Relaxed structures from a DFT study of interstitial Pt in AlP (F-43m)

They can include metastable forms and reference structures, such as a clean host or a free molecule. Learned potentials proposed many of the starting structures, and made any amorphous part.

A periodic cell (Al64P64Pt, charge +1, net moment 1 μB), relaxed in r2SCAN:
129
Lattice="-10.9567 0 10.9567 0 10.9567 10.9567 -10.9567 10.9567 0" pbc="T T T"
Al -10.956 10.954 0.006
Al -13.691 10.961 2.749
Al -10.954 13.697 2.747
Al -10.95 8.221 2.751
Al -8.222 10.954 2.751
P -4.084 4.081 4.095
P -6.862 6.878 4.054
P -9.578 9.582 4.125
P -12.321 12.329 4.116
Al -5.347 5.618 5.293
Al -13.701 8.219 5.481
Al -8.202 8.212 5.492
Al -16.435 10.947 5.486
Al -10.95 10.958 5.482
Al -13.679 13.688 5.502
P -9.627 6.869 6.834
P -12.331 9.596 6.842
P -6.847 9.607 6.847
P -9.584 12.334 6.845
P -6.957 3.827 6.929
P -3.982 6.923 6.9
P -15.047 12.304 6.851
P -12.308 15.063 6.854
Pt -5.988 5.747 7.609
Al -16.431 8.212 8.222
Al -10.981 8.23 8.213
Al -5.46 8.312 8.232
Al -13.685 10.944 8.229
Al -8.216 10.976 8.215
Al -10.944 13.691 8.226
Al -8.215 16.43 8.221
Al -10.954 19.164 8.221
Al -8.366 5.553 8.295
Al -16.398 13.595 8.287
Al -13.64 16.417 8.255
P -9.6 4.07 9.615
P -12.322 6.844 9.586
P -15.059 9.579 9.592
P -9.598 9.603 9.571
P -4.083 9.605 9.626
P -17.813 12.28 9.631
P -12.321 12.326 9.591
P -6.841 12.327 9.589
P -15.057 15.055 9.604
P -9.581 15.063 9.594
P -12.305 17.807 9.616
P -6.826 6.871 9.677
Al -8.223 19.172 10.948
Al -10.96 5.48 10.963
Al -13.688 8.212 10.956
Al -8.249 8.282 10.975
Al -16.424 10.931 10.978
Al -10.958 10.96 10.962
Al -5.473 10.972 10.971
Al -19.159 13.678 10.986
Al -13.681 13.685 10.974
Al -8.216 13.688 10.956
Al -16.409 16.417 11.014
Al -10.942 16.429 10.971
Al -13.68 19.169 10.982
P -12.322 4.103 12.325
P -15.063 6.845 12.318
P -9.574 6.844 12.316
P -17.822 9.59 12.322
P -12.32 9.582 12.328
P -6.835 9.592 12.335
P -20.549 12.322 12.338
P -15.064 12.324 12.331
P -9.583 12.321 12.33
P -4.099 12.334 12.334
P -17.8 15.057 12.349
P -12.325 15.068 12.332
P -6.845 15.063 12.317
P -9.588 17.813 12.328
P -12.319 20.549 12.342
P -15.049 17.807 12.353
Al -13.686 5.478 13.677
Al -16.438 8.231 13.655
Al -10.946 8.214 13.688
Al -8.222 10.944 13.696
Al -13.685 10.963 13.686
Al -16.426 13.688 13.712
Al -10.968 13.686 13.685
Al -5.486 13.693 13.684
Al -19.166 16.439 13.706
Al -13.688 16.428 13.715
Al -8.219 16.431 13.667
Al -16.432 19.17 13.711
P -15.083 9.606 15.039
P -9.614 15.085 15.037
P -12.323 6.844 15.056
P -9.584 9.576 15.068
P -17.811 12.33 15.068
P -12.322 12.32 15.07
P -6.843 12.312 15.054
P -20.545 15.073 15.064
P -15.061 15.061 15.078
P -17.799 17.803 15.076
P -12.329 17.813 15.069
P -15.064 20.55 15.068
Al -8.311 13.637 16.342
Al -13.667 8.284 16.364
Al -10.961 10.938 16.432
Al -16.437 10.973 16.433
Al -19.174 13.706 16.435
Al -13.693 13.687 16.439
Al -21.906 16.439 16.439
Al -16.429 16.431 16.444
Al -10.98 16.433 16.433
Al -19.17 19.169 16.442
P -12.327 9.583 17.811
P -15.065 12.323 17.809
P -9.601 12.302 17.806
P -17.803 15.066 17.807
P -12.327 15.059 17.808
P -20.542 17.803 17.81
P -15.063 17.806 17.808
P -17.801 20.54 17.811
Al -13.692 10.961 19.177
Al -16.434 13.697 19.174
Al -10.965 13.682 19.169
Al -13.696 16.433 19.173
Al -19.173 21.897 19.178
P -12.324 12.324 20.549
P -15.064 15.066 20.54
P -17.807 17.805 20.542
P -20.552 20.544 20.544
Al -13.697 13.698 21.908
Al -16.435 16.434 21.903

A periodic cell (Al64P64Pt, charge +1, net moment 1 μB), relaxed in r2SCAN with forces of up to 0.12 eV/Å left:
129
Lattice="-10.9567 0 10.9567 0 10.9567 10.9567 -10.9567 10.9567 0" pbc="T T T"
Al -8.216 8.217 0.012
Al -10.95 10.956 0.011
Al -5.352 2.878 2.564
Al -10.947 8.219 2.744
Al -8.2 5.476 2.756
Al -13.679 10.951 2.764
P -6.844 6.866 4.112
P -9.581 9.594 4.11
P -12.308 12.323 4.117
P -3.992 4.183 4.168
Pt -5.979 2.961 4.888
Al -5.458 5.573 5.501
Al -13.682 8.202 5.49
Al -8.213 8.236 5.481
Al -16.392 10.849 5.544
Al -10.943 10.953 5.49
Al -13.638 13.678 5.516
Al -8.213 13.693 5.482
Al -10.952 16.428 5.482
Al -8.359 2.821 5.551
P -9.594 6.861 6.834
P -6.815 4.141 6.932
P -4.081 6.872 6.887
P -12.32 9.586 6.851
P -6.839 9.589 6.855
P -15.055 12.314 6.865
P -9.58 12.327 6.857
P -12.304 15.069 6.876
Al -10.957 2.74 8.224
Al -13.686 5.471 8.219
Al -8.249 5.537 8.237
Al -16.421 8.193 8.237
Al -10.957 8.219 8.221
Al -5.471 8.233 8.235
Al -19.156 10.942 8.241
Al -13.679 10.942 8.234
Al -8.215 10.951 8.218
Al -10.942 13.691 8.233
Al -13.677 16.435 8.242
Al -16.407 13.679 8.273
P -9.573 4.105 9.579
P -12.319 6.842 9.589
P -6.84 6.852 9.593
P -15.061 9.584 9.593
P -9.585 9.582 9.589
P -4.1 9.598 9.598
P -17.798 12.318 9.606
P -12.323 12.324 9.592
P -6.843 12.324 9.581
P -15.046 15.069 9.609
P -9.585 15.074 9.59
P -12.315 17.814 9.602
Al -13.682 2.738 10.943
Al -10.965 10.947 10.947
Al -5.485 10.955 10.949
Al -8.217 13.691 10.931
Al -10.948 5.473 10.952
Al -13.686 8.22 10.95
Al -8.223 8.205 10.954
Al -16.423 10.951 10.971
Al -19.165 13.698 10.966
Al -13.685 13.691 10.97
Al -16.431 16.433 10.966
Al -10.947 16.441 10.969
Al -13.69 19.179 10.967
P -12.323 4.104 12.323
P -9.584 6.835 12.326
P -15.08 6.864 12.309
P -17.804 9.592 12.331
P -12.322 9.58 12.329
P -6.845 9.572 12.312
P -20.541 12.334 12.328
P -15.056 12.324 12.334
P -9.61 12.345 12.3
P -4.085 12.303 12.316
P -17.798 15.066 12.332
P -12.326 15.073 12.328
P -6.86 15.096 12.276
P -15.067 17.811 12.327
P -9.573 17.801 12.343
P -12.321 20.548 12.337
Al -13.667 5.538 13.633
Al -8.316 10.889 13.597
Al -16.432 8.234 13.7
Al -10.962 8.197 13.688
Al -19.17 10.964 13.699
Al -13.691 10.95 13.698
Al -21.904 13.699 13.703
Al -16.43 13.693 13.7
Al -10.978 13.694 13.692
Al -19.169 16.429 13.7
Al -13.7 16.436 13.695
Al -16.436 19.167 13.703
P -12.327 6.844 15.07
P -15.057 9.586 15.071
P -9.604 9.562 15.064
P -6.95 12.022 15.134
P -17.8 12.328 15.07
P -12.325 12.322 15.068
P -20.54 15.066 15.071
P -15.061 15.065 15.066
P -9.626 15.088 15.051
P -17.8 17.8 15.069
P -12.328 17.809 15.059
P -15.042 20.518 15.067
Al -13.686 8.224 16.44
Al -10.961 10.948 16.427
Al -16.431 10.956 16.436
Al -13.696 13.693 16.435
Al -16.429 16.429 16.439
Al -10.98 16.447 16.435
Al -19.17 19.161 16.435
P -12.319 9.59 17.808
P -15.061 12.325 17.804
P -9.594 12.295 17.826
P -17.803 15.066 17.806
P -12.321 15.059 17.805
P -20.548 17.807 17.803
P -15.057 17.794 17.811
P -17.81 20.499 17.846
Al -13.692 10.958 19.173
Al -16.431 13.695 19.167
Al -19.176 16.434 19.168
Al -21.908 19.176 19.18
P -12.317 12.321 20.545
P -15.06 15.061 20.541
P -17.815 17.807 20.542
P -20.542 20.543 20.554
Al -16.432 16.449 21.879

A periodic cell (Al27P27Pt, charge +1, net moment 1 μB), relaxed in r2SCAN with forces of up to 0.19 eV/Å left:
55
Lattice="-8.2175 0 8.2175 0 8.2175 8.2175 -8.2175 8.2175 0" pbc="T T T"
Al -2.725 2.743 0.019
Al -5.496 5.462 0.048
Al -2.687 0.134 2.689
Al -8.217 5.479 2.747
Al -5.478 8.192 2.747
Al -5.485 2.739 2.754
Al -2.748 5.467 2.752
P -4.115 4.101 4.117
P -6.849 6.839 4.114
P -9.558 9.615 4.139
Al -5.485 0.065 5.483
Al -8.207 2.741 5.476
Al -2.751 2.739 5.487
Al -10.919 5.462 5.465
Al -5.478 5.472 5.482
Al -0.043 5.465 5.501
Al -8.216 8.192 5.484
Al -2.742 8.191 5.481
Al -5.477 10.874 5.484
P -6.843 4.102 6.845
P -9.588 6.832 6.85
P -4.109 6.838 6.851
P -12.318 9.562 6.86
P -6.86 9.557 6.864
P -9.598 12.296 6.872
Al -5.474 2.738 8.209
Al -8.21 5.468 8.21
Al -2.741 5.48 8.221
Al -10.953 8.185 8.226
Al -5.48 8.19 8.218
Al -8.223 10.924 8.229
Al -8.275 0.133 8.275
P -9.59 4.124 9.588
P -12.327 6.832 9.594
P -6.85 6.831 9.588
P -15.039 9.612 9.619
P -9.587 9.556 9.59
P -4.138 9.613 9.561
P -12.306 12.293 9.58
P -6.869 12.297 9.602
P -9.588 15.077 9.592
Al -8.238 2.745 10.939
Al -5.46 5.464 10.912
Al -8.221 8.186 10.957
Al -10.949 10.923 10.955
P -12.179 15.052 12.18
P -9.588 6.832 12.33
P -12.314 9.557 12.319
P -6.861 9.569 12.319
P -15.056 12.28 12.336
P -9.579 12.297 12.311
Pt -13.721 14.043 13.67
P -9.617 9.615 15.04
P -12.34 12.292 15.06
P -15.208 15.054 15.22

A periodic cell (Al27P27Pt), relaxed in r2SCAN:
55
Lattice="-8.2175 0 8.2175 0 8.2175 8.2175 -8.2175 8.2175 0" pbc="T T T"
Al -2.676 2.644 0.033
Al -8.194 5.468 2.738
Al -2.735 5.464 2.734
Al -5.462 8.207 2.744
Al -8.241 10.871 2.684
P -4.106 4.102 4.104
P -6.837 6.847 4.109
P -9.585 9.561 4.105
Al -5.476 0.047 5.473
Al -8.217 2.746 5.475
Al -10.885 5.493 5.506
Al -5.476 5.467 5.476
Al -0.028 5.478 5.456
Al -8.203 8.214 5.48
Al -2.741 8.198 5.471
Al -10.949 10.948 5.467
Al -5.478 10.877 5.482
P -4.11 6.839 6.846
P -9.583 12.319 6.838
P -6.854 4.114 6.851
P -9.568 6.882 6.872
P -12.32 9.606 6.854
P -6.851 9.581 6.866
Al -5.475 2.748 8.215
Al -13.663 5.481 8.242
Al -8.225 5.474 8.225
Al -10.95 8.241 8.229
Al -5.476 8.205 8.217
Al -8.212 10.967 8.22
Al -10.955 13.679 8.203
P -9.582 4.086 9.591
P -12.306 6.863 9.595
P -6.871 6.871 9.576
P -15.043 9.557 9.565
P -9.592 9.621 9.598
P -4.097 9.555 9.594
P -12.329 12.336 9.579
P -6.83 12.324 9.583
P -9.56 15.035 9.561
Al -5.504 5.484 10.899
Al -5.465 10.946 10.948
Al -10.903 16.413 10.914
Al -8.228 8.234 10.954
Al -10.969 10.982 10.974
P -15.214 12.312 12.225
P -9.595 6.857 12.31
P -12.315 9.57 12.324
P -6.857 9.607 12.317
P -9.572 12.34 12.325
P -12.304 15.179 12.298
Pt -13.363 13.267 13.385
P -9.561 9.551 15.046
P -15.047 15.062 15.048
P -12.199 12.316 15.231
Al -16.412 16.409 16.418

A periodic cell (Al27P27Pt, charge +3, net moment 1 μB), relaxed in HSE06 with forces of up to 0.10 eV/Å left:
55
Lattice="-8.2175 0 8.2175 0 8.2175 8.2175 -8.2175 8.2175 0" pbc="T T T"
Al -0.08 0.109 0.042
Al -2.718 2.722 0.024
Al -5.407 5.409 0.124
Al -2.697 0.109 2.657
Al -0.071 2.714 2.667
Al -5.468 2.754 2.755
Al -8.188 5.47 2.774
Al -2.759 5.46 2.754
Al -5.474 8.188 2.772
P -4.112 4.105 4.12
P -6.838 6.838 4.124
P -9.57 9.584 4.145
Al -5.495 0.17 5.46
Al -2.76 2.739 5.465
Al -8.206 2.755 5.494
Al -5.478 5.468 5.481
Al -0.203 5.535 5.508
Al -8.19 8.188 5.488
Al -2.765 8.201 5.493
Al -10.837 5.411 5.556
Al -5.392 10.834 5.571
P -6.839 4.108 6.848
P -4.115 6.832 6.847
P -9.557 6.855 6.873
P -12.297 9.565 6.884
P -6.859 9.56 6.871
P -9.591 12.271 6.884
Al -5.497 2.74 8.201
Al -8.207 5.458 8.203
Al -2.757 5.486 8.205
Al -10.929 8.185 8.249
Al -5.467 8.202 8.198
Al -8.186 10.93 8.253
P -6.881 6.878 9.548
P -9.597 4.131 9.582
P -12.307 6.856 9.62
P -15.033 9.582 9.607
P -9.587 9.586 9.593
P -4.142 9.6 9.573
P -12.298 12.272 9.59
P -6.855 12.309 9.62
P -9.582 15.025 9.592
Al -5.448 5.542 10.759
Al -8.223 8.219 10.955
Al -10.927 10.932 10.993
P -9.63 6.878 12.296
P -12.308 9.562 12.319
P -6.877 9.613 12.302
P -9.56 12.31 12.325
P -15.011 12.164 12.395
P -12.178 15.007 12.353
Pt -14.126 14.09 13.271
P -9.605 9.598 15.034
P -12.304 12.312 15.092
P -15.048 15 15.218

A periodic cell (Al27P27Pt, charge +2), relaxed in HSE06 with forces of up to 0.16 eV/Å left:
55
Lattice="-8.2175 0 8.2175 0 8.2175 8.2175 -8.2175 8.2175 0" pbc="T T T"
Al -8.184 5.472 2.734
P -4.132 4.148 4.035
P -6.824 6.851 4.095
P -9.577 9.535 4.085
Al -2.597 2.907 5.241
Al -5.458 5.486 5.467
Al -8.182 8.201 5.476
P -6.888 4.148 6.794
P -9.561 6.813 6.794
P -4.103 6.872 6.815
P -12.263 9.251 6.817
P -6.831 9.589 6.819
P -9.516 12.343 6.893
Pt -11.548 11.14 7.614
Al -8.237 5.47 8.196
Al -2.719 5.62 8.214
Al -5.467 8.229 8.187
Al -8.146 10.92 8.235
Al -5.688 2.927 8.35
Al -10.842 8.065 8.292
P -6.86 6.861 9.53
P -9.589 4.097 9.556
P -12.342 6.823 9.578
P -15.061 9.555 9.582
P -9.56 9.572 9.58
P -4.103 9.584 9.556
P -6.828 12.334 9.573
P -12.234 12.357 9.634
P -9.534 15.09 9.593
Al -8.236 2.732 10.925
Al -10.947 5.473 10.908
Al -5.554 5.531 10.936
Al -8.198 8.203 10.945
Al -2.749 8.213 10.908
Al -5.464 10.946 10.908
Al -13.664 8.209 10.958
Al -10.899 10.921 10.999
P -9.611 6.862 12.287
P -12.322 9.595 12.312
P -6.849 9.608 12.284
P -15.08 12.301 12.301
P -9.557 12.334 12.313
P -12.306 15.029 12.273
Al -8.208 5.548 13.618
Al -5.57 8.132 13.551
Al -10.951 8.236 13.674
Al -8.226 10.942 13.677
Al -13.681 10.956 13.682
Al -10.953 13.663 13.674
P -9.584 9.591 15.041
P -12.317 12.32 15.041
P -15.065 15.055 15.058
Al -8.221 8.232 16.394
Al -10.956 10.946 16.406
Al -13.678 13.669 16.406

A periodic cell (Al27P27Pt, charge +1, net moment 1 μB), relaxed in HSE06 with forces of up to 0.14 eV/Å left:
55
Lattice="-8.2175 0 8.2175 0 8.2175 8.2175 -8.2175 8.2175 0" pbc="T T T"
Al -2.659 2.67 0.023
Al -5.507 5.499 0.057
Al -2.655 0.015 2.656
Al -5.464 2.74 2.746
Al -8.193 5.468 2.74
Al -2.742 5.469 2.747
Al -5.475 8.187 2.738
P -4.11 4.115 4.113
P -6.846 6.842 4.113
P -9.571 9.585 4.107
Al -10.812 5.568 5.402
Al -5.495 0.056 5.495
Al -8.197 2.738 5.481
Al -2.74 2.739 5.466
Al -5.476 5.476 5.482
Al -0.046 5.492 5.503
Al -8.213 8.201 5.474
Al -2.739 8.189 5.478
Al -5.523 10.783 5.462
P -6.842 4.111 6.846
P -9.599 12.314 6.85
P -4.109 6.842 6.851
P -9.578 6.869 6.889
P -12.316 9.602 6.85
P -6.885 9.554 6.898
Al -5.475 2.739 8.204
Al -8.207 5.46 8.216
Al -2.741 5.466 8.202
Al -10.971 8.235 8.236
Al -5.47 8.195 8.225
Al -8.238 10.965 8.237
P -9.585 4.112 9.586
P -12.315 6.847 9.594
P -6.884 6.868 9.586
P -15.035 9.564 9.568
P -9.606 9.606 9.606
P -4.107 9.582 9.581
P -12.324 12.322 9.567
P -6.849 12.31 9.599
P -9.556 15.03 9.559
Al -5.453 5.52 10.847
Al -8.221 2.687 10.882
Al -8.237 8.233 10.971
Al -10.98 10.972 10.981
P -9.591 6.847 12.321
P -12.318 9.539 12.315
P -6.851 9.601 12.316
P -15.189 12.284 12.335
P -9.552 12.318 12.318
P -12.315 15.207 12.288
Pt -13.195 13.196 13.28
P -9.567 9.565 15.037
P -15.064 15.074 15.065
P -12.346 12.265 15.224
Al -16.424 16.43 16.425

A periodic cell (Al27P27Pt), relaxed in HSE06 with forces of up to 0.14 eV/Å left:
55
Lattice="-8.2175 0 8.2175 0 8.2175 8.2175 -8.2175 8.2175 0" pbc="T T T"
Al -2.661 2.636 0.051
Al -2.73 5.464 2.733
Al -10.899 8.201 2.698
Al -5.46 8.202 2.746
Al -8.241 10.858 2.686
P -4.101 4.103 4.105
P -6.839 6.84 4.106
P -9.583 9.555 4.112
Al -5.473 0.044 5.462
Al -10.925 5.478 5.494
Al -5.472 5.468 5.479
Al -8.2 8.203 5.484
Al -2.743 8.207 5.468
Al -5.468 10.913 5.487
Al -10.945 10.95 5.47
P -6.849 4.107 6.849
P -4.104 6.843 6.846
P -12.316 9.6 6.85
P -9.576 12.324 6.839
P -9.579 6.861 6.856
P -6.848 9.588 6.851
Al -13.664 5.467 8.231
Al -8.221 5.471 8.218
Al -10.95 8.225 8.219
Al -5.476 8.21 8.209
Al -13.688 10.961 8.217
Al -8.213 10.959 8.215
Al -10.956 13.678 8.208
P -9.571 4.086 9.593
P -12.308 6.854 9.59
P -6.865 6.868 9.569
P -15.04 9.55 9.564
P -9.594 9.608 9.587
P -4.099 9.553 9.598
P -12.327 12.332 9.588
P -6.836 12.321 9.578
P -9.557 15.034 9.566
Al -5.498 5.489 10.917
Al -8.224 8.229 10.945
Al -5.466 10.95 10.948
Al -10.965 10.964 10.963
Al -8.201 13.675 10.959
P -15.208 12.32 12.205
P -9.594 6.862 12.309
P -12.324 9.58 12.325
P -6.858 9.605 12.311
P -9.589 12.33 12.324
P -12.313 15.163 12.277
Pt -13.474 13.363 13.508
Al -8.237 5.478 13.667
Al -8.219 10.962 13.689
P -9.556 9.55 15.048
P -15.046 15.069 15.046
P -12.201 12.285 15.225
Al -16.415 16.407 16.422

A periodic cell (Al27P27Pt, charge +4), relaxed in HSE06:
55
Lattice="-8.2175 0 8.2175 0 8.2175 8.2175 -8.2175 8.2175 0" pbc="T T T"
Al -2.686 2.68 0.024
Al -5.515 5.516 0.02
Al -8.207 8.201 0.013
Al -8.198 5.516 2.704
Al -10.901 8.212 2.707
Al -5.515 8.207 2.705
Al -8.218 10.897 2.709
Al -5.454 2.734 2.767
Al -2.741 5.448 2.766
P -4.098 4.095 4.122
P -6.826 6.83 4.126
P -9.583 9.575 4.136
Al -8.204 8.197 5.449
Al -8.195 2.68 5.535
Al -5.454 5.448 5.478
Al -13.73 8.211 5.536
Al -2.683 8.205 5.538
Al -10.959 10.951 5.478
Al -8.217 13.732 5.537
Al -10.808 5.605 5.63
Al -5.611 10.804 5.633
P -4.101 6.828 6.849
P -6.828 4.098 6.852
P -9.496 6.901 6.942
P -6.906 9.491 6.933
P -12.302 9.576 6.854
P -9.58 12.299 6.858
Al -8.206 5.4 8.231
Al -10.989 8.198 8.234
Al -5.419 8.198 8.228
Al -13.728 10.898 8.22
Al -8.207 10.966 8.231
Al -10.9 13.732 8.222
P -6.916 6.903 9.52
P -9.505 9.491 9.531
P -9.585 4.098 9.61
P -12.313 6.829 9.611
P -15.073 9.565 9.582
P -4.11 9.577 9.608
P -6.833 12.3 9.603
P -9.565 15.068 9.587
P -12.303 12.292 9.677
Al -5.605 5.603 10.832
Al -10.804 10.804 10.826
Al -8.208 8.197 11.017
P -9.588 6.829 12.335
P -6.83 9.576 12.327
P -12.313 9.668 12.342
Pt -12.315 12.32 12.34
P -9.655 12.293 12.333
P -12.312 14.973 12.343
P -14.98 12.293 12.35
P -12.323 12.292 14.999
P -9.56 9.565 15.095
P -15.068 15.068 15.09

A periodic cell (Al27P27Pt, charge -2), relaxed in HSE06 with forces of up to 0.12 eV/Å left:
55
Lattice="-8.2175 0 8.2175 0 8.2175 8.2175 -8.2175 8.2175 0" pbc="T T T"
Al -5.452 5.458 0.016
Al -8.159 5.476 2.721
Al -5.466 8.164 2.73
Al -8.207 10.929 2.723
P -4.107 4.109 4.112
P -6.852 6.857 4.122
P -9.581 9.579 4.093
Al -5.452 0.001 5.453
Al -8.185 2.732 5.468
Al -10.811 5.491 5.492
Al -5.479 5.479 5.486
Al -0.014 5.459 5.454
Al -8.231 8.219 5.491
Al -2.731 8.17 5.47
Al -5.508 10.775 5.516
Al -10.953 10.939 5.477
P -12.326 9.576 6.847
P -9.578 12.318 6.835
P -6.857 4.114 6.859
P -9.587 6.907 6.91
P -4.119 6.861 6.858
P -6.927 9.569 6.93
Al -5.465 2.729 8.187
Al -8.225 5.48 8.23
Al -2.719 5.478 8.166
Al -5.487 8.218 8.238
Al -2.717 10.927 8.211
Al -10.927 8.305 8.299
Al -8.302 10.933 8.304
P -12.331 12.362 9.442
P -9.579 4.086 9.583
P -12.305 6.848 9.574
P -6.907 6.904 9.594
P -15.043 9.565 9.572
P -4.088 9.578 9.584
P -6.831 12.315 9.58
P -9.559 15.053 9.564
P -9.734 9.747 9.735
Al -5.486 5.489 10.815
Al -8.297 8.305 10.931
Al -10.937 16.421 10.941
Al -10.947 5.471 10.952
Al -5.47 10.938 10.957
Al -11.325 11.325 11.327
P -9.575 6.851 12.311
P -6.846 9.578 12.327
P -15.179 12.314 12.304
P -9.443 12.367 12.333
P -12.307 15.169 12.304
P -12.357 9.447 12.354
Pt -12.824 12.769 12.835
P -9.569 9.567 15.044
P -15.038 15.034 15.04
P -12.302 12.31 15.184
Al -16.404 16.402 16.406

A periodic cell (Al27P27Pt, charge -1, net moment 1 μB), relaxed in HSE06:
55
Lattice="-8.2175 0 8.2175 0 8.2175 8.2175 -8.2175 8.2175 0" pbc="T T T"
Al -5.45 5.454 0.008
Al -5.469 2.726 2.743
Al -8.173 5.474 2.735
Al -2.732 5.469 2.737
Al -5.472 8.175 2.735
Al -8.208 10.909 2.706
P -4.106 4.109 4.112
P -6.851 6.856 4.126
P -9.588 9.582 4.093
Al -8.19 2.732 5.475
Al -10.804 5.523 5.536
Al -5.479 5.474 5.484
Al -0.005 5.457 5.454
Al -8.23 8.227 5.483
Al -2.733 8.179 5.477
Al -5.526 10.789 5.534
Al -10.956 10.943 5.476
P -12.331 9.583 6.844
P -9.585 12.324 6.835
P -6.859 4.118 6.86
P -9.572 6.93 6.929
P -4.123 6.858 6.854
P -6.929 9.57 6.932
Al -5.473 2.732 8.193
Al -8.231 5.476 8.235
Al -2.732 5.476 8.179
Al -5.478 8.227 8.235
Al -2.7 10.908 8.216
Al -10.958 8.297 8.295
Al -8.29 10.964 8.292
P -12.353 12.368 9.492
P -9.584 4.085 9.589
P -12.316 6.843 9.583
P -6.928 6.931 9.575
P -15.042 9.555 9.562
P -4.088 9.58 9.593
P -6.832 12.321 9.587
P -9.558 15.038 9.563
P -9.712 9.728 9.712
Al -5.533 5.526 10.807
Al -10.922 16.414 10.926
Al -8.295 8.298 10.961
Al -11.184 11.181 11.186
P -9.583 6.845 12.321
P -6.843 9.584 12.331
P -15.163 12.312 12.276
P -12.303 15.152 12.293
P -12.362 9.489 12.363
P -9.491 12.368 12.355
Pt -12.844 12.816 12.852
Al -13.674 16.431 13.674
P -9.559 9.558 15.046
P -15.033 15.028 15.037
P -12.275 12.303 15.168
Al -16.401 16.389 16.405

A periodic cell (Al27P27Pt, charge +2, net moment 2 μB), relaxed in HSE06 with forces of up to 0.15 eV/Å left:
55
Lattice="-8.2175 0 8.2175 0 8.2175 8.2175 -8.2175 8.2175 0" pbc="T T T"
Al -0.087 0.072 0.029
Al -2.733 2.729 0.01
Al -5.422 5.432 0.106
Al -2.717 0.072 2.658
Al -0.085 2.698 2.656
Al -5.469 2.749 2.755
Al -8.198 5.472 2.764
Al -2.753 5.461 2.761
Al -5.473 8.194 2.763
P -4.109 4.103 4.129
P -6.843 6.844 4.119
P -9.583 9.57 4.125
Al -5.476 0.15 5.486
Al -8.206 2.749 5.492
Al -2.739 2.735 5.471
Al -10.855 5.432 5.54
Al -5.478 5.473 5.482
Al -0.149 5.479 5.477
Al -8.199 8.194 5.489
Al -2.755 8.196 5.486
Al -5.427 10.863 5.535
P -4.11 6.835 6.85
P -6.832 4.103 6.851
P -9.559 6.853 6.88
P -12.285 9.592 6.895
P -6.852 9.564 6.867
P -9.585 12.291 6.884
Al -5.49 2.736 8.223
Al -8.199 5.46 8.209
Al -2.749 5.481 8.212
Al -5.474 8.196 8.205
Al -8.188 10.933 8.245
Al -10.925 8.198 8.253
P -9.606 4.133 9.573
P -12.299 6.854 9.619
P -6.867 6.862 9.569
P -15.054 9.569 9.596
P -9.573 9.588 9.605
P -4.14 9.6 9.569
P -12.293 12.289 9.594
P -6.85 12.313 9.615
P -9.587 15.038 9.593
Al -5.484 5.478 10.811
Al -8.21 8.213 10.968
Al -10.933 10.932 10.991
P -9.608 6.862 12.311
P -12.312 9.564 12.327
P -6.86 9.611 12.318
P -15.054 12.166 12.34
P -9.563 12.313 12.329
P -12.18 15.057 12.363
Pt -14.103 14.083 13.296
P -9.61 9.6 15.038
P -12.318 12.327 15.078
P -15.034 15.059 15.218

A periodic cell (Al27P27Pt, charge +3, net moment 1 μB), relaxed in DD-RSH-CAM with forces of up to 0.11 eV/Å left:
55
Lattice="-8.2175 0 8.2175 0 8.2175 8.2175 -8.2175 8.2175 0" pbc="T T T"
Al -0.079 0.109 0.042
Al -2.719 2.723 0.022
Al -5.409 5.411 0.121
Al -2.697 0.109 2.658
Al -0.07 2.715 2.667
Al -5.469 2.753 2.755
Al -8.188 5.47 2.774
Al -2.758 5.46 2.754
Al -5.474 8.188 2.772
P -4.112 4.106 4.12
P -6.838 6.839 4.124
P -9.57 9.584 4.146
Al -5.492 0.171 5.464
Al -2.76 2.74 5.464
Al -8.206 2.754 5.494
Al -5.478 5.467 5.481
Al -0.201 5.532 5.51
Al -8.19 8.188 5.488
Al -2.763 8.2 5.492
Al -10.84 5.413 5.554
Al -5.395 10.838 5.568
P -6.839 4.108 6.848
P -4.115 6.833 6.846
P -9.557 6.854 6.873
P -12.294 9.568 6.887
P -6.859 9.56 6.871
P -9.592 12.269 6.885
Al -5.497 2.741 8.201
Al -8.206 5.458 8.204
Al -2.758 5.486 8.204
Al -10.929 8.184 8.249
Al -5.468 8.201 8.199
Al -8.185 10.93 8.253
P -9.597 4.13 9.582
P -12.307 6.855 9.62
P -6.88 6.876 9.551
P -15.032 9.582 9.607
P -9.587 9.586 9.593
P -4.142 9.6 9.573
P -12.297 12.27 9.589
P -6.854 12.31 9.62
P -9.582 15.023 9.592
Al -5.446 5.538 10.762
Al -8.223 8.219 10.955
Al -10.927 10.931 10.994
P -9.627 6.876 12.297
P -12.309 9.562 12.32
P -6.876 9.61 12.304
P -9.56 12.31 12.326
P -15.014 12.166 12.392
P -12.18 15.009 12.352
Pt -14.132 14.096 13.265
P -9.605 9.598 15.034
P -12.306 12.313 15.091
P -15.049 15.003 15.216

A periodic cell (Al27P27Pt, charge +2), relaxed in DD-RSH-CAM with forces of up to 0.18 eV/Å left:
55
Lattice="-8.2175 0 8.2175 0 8.2175 8.2175 -8.2175 8.2175 0" pbc="T T T"
Al -8.183 5.471 2.735
P -4.131 4.147 4.036
P -6.823 6.849 4.096
P -9.576 9.533 4.086
Al -2.596 2.904 5.245
Al -5.456 5.485 5.469
Al -8.181 8.2 5.476
P -6.888 4.147 6.795
P -9.561 6.813 6.793
P -4.103 6.873 6.816
P -12.266 9.256 6.816
P -6.831 9.589 6.819
P -9.516 12.345 6.891
Pt -11.556 11.148 7.606
Al -8.237 5.47 8.197
Al -2.717 5.622 8.216
Al -5.467 8.229 8.187
Al -8.149 10.92 8.233
Al -5.685 2.922 8.349
Al -10.845 8.067 8.29
P -6.86 6.862 9.529
P -9.59 4.096 9.556
P -12.343 6.822 9.579
P -15.061 9.552 9.582
P -9.562 9.572 9.578
P -4.103 9.585 9.556
P -6.829 12.333 9.574
P -12.236 12.357 9.632
P -9.533 15.091 9.595
Al -8.236 2.733 10.925
Al -10.946 5.473 10.909
Al -5.552 5.533 10.937
Al -8.2 8.204 10.944
Al -2.75 8.214 10.909
Al -5.465 10.945 10.909
Al -13.664 8.207 10.959
Al -10.901 10.921 10.997
P -9.61 6.863 12.287
P -12.322 9.595 12.312
P -6.85 9.607 12.284
P -15.079 12.3 12.301
P -9.557 12.333 12.312
P -12.305 15.03 12.274
Al -8.206 5.55 13.619
Al -5.567 8.134 13.554
Al -10.95 8.235 13.674
Al -8.226 10.942 13.676
Al -13.681 10.954 13.682
Al -10.952 13.662 13.674
P -9.584 9.591 15.041
P -12.318 12.321 15.041
P -15.064 15.055 15.059
Al -8.221 8.231 16.393
Al -10.957 10.946 16.406
Al -13.679 13.668 16.407
